MACE-MPA-0 (machine-learned potential) predicts that tetragonal Ba$_{5}$Bi$_{2}$OTe (#123) has a V/N of 40.4 Å^3/atom. MACE-MPA-0 (machine-learned potential) predicts that rhombohedral AgTi$_{4}$ (#166) has a V/N of 17.5 Å^3/atom. r²SCAN gives monoclinic Mo$_{5}$Ru$_{3}$Ni$_{2}$ (#8) a V/N of 14.0 Å^3/atom. SevenNet-0 (machine-learned potential) gives orthorhombic NiPdIn$_{2}$ (#25) a V/N of 16.8 Å^3/atom. PET-OMat-S (machine-learned potential) gives monoclinic InHfTi$_{2}$N$_{4}$ (#10) a V/N of 11.0 Å^3/atom. AM05 gives cubic Sr$_{3}$GeO$_{5}$ (#215) a V/N of 16.6 Å^3/atom. r²SCAN gives monoclinic SnGe$_{12}$Si$_{3}$ (#6) a V/N of 22.9 Å^3/atom. GGA-PBEsol gives tetragonal Sc$_{4}$ZnCuGa$_{2}$ (#123) a V/N of 17.8 Å^3/atom. LDA predicts that 1T-TaTe2 (P-3m1) has a V/N of 25.3 Å^3/atom. Measurements on TaTe2 (C2/m) find a volume of 26.32 Å³/atom (diffraction). r²SCAN gives rhombohedral Li$_{3}$SbS$_{3}$ (#148) a V/N of 20.9 Å^3/atom. r²SCAN predicts that CoPt (Amm2) has a V/N of 13.4 Å^3/atom. In experiments on CoPt (P4/mmm), the volume is 13.34 Å³/atom (diffraction). SCAN+rVV10 predicts that CaMgGa4 (P6/mmm) has a V/N of 19.4 Å^3/atom.